Calculated properties

| crystal | space group | case | theory | volume [Å³ per atom] | expt. |
|---|---|---|---|---|---|
| Ge2 Mo1 Si4 Ta2 | C222, orthorhombic | - | r2SCAN meta-GGA | 15 | - |
| Pb2 Se5 Zn3 | R3m, rhombohedral | external pressure of 3 GPa | PET-OMAD-S+D3(BJ) (machine-learned potential) | 25 | - |
| MgNiPI | Pmm2 | - | DFT-LDA | 23 | - |
| CuAgSn6 | R-3 | - | r2SCAN meta-GGA | 25 | - |
| Ca1 Cl4 Pd1 | I4/mcm, tetragonal | - | HSE06 hybrid DFT | 24 | - |
| Xe | Im-3m | at 1.5 GPa | HSE06+D3 | 52 | - |
| F6 Na2 Te1 | P-31c, trigonal | - | r2SCAN meta-GGA | 15 | - |
| F6 Rb3 Sb1 | R3, rhombohedral | - | HSE06 hybrid DFT | 21 | - |
| Mg3ErTe4 | Cmmm | - | PET-OMat-S (machine-learned potential) | 28 | - |
| ZrTiMoPd | P4mm | - | PET-OMat-S (machine-learned potential) | 17 | - |
| ordered Hf₀.₈Zr₀.₂Fe | P4/mmm, tetragonal | - | MACE-MPA-0 (machine-learned potential) | 16 | - |
| beta-cristobalite silica | I-42d, tetragonal | - | PBEsol+D3(BJ) | 14 | SiO2 (P3121): volume = 12.56 Å³/atom (diffraction) |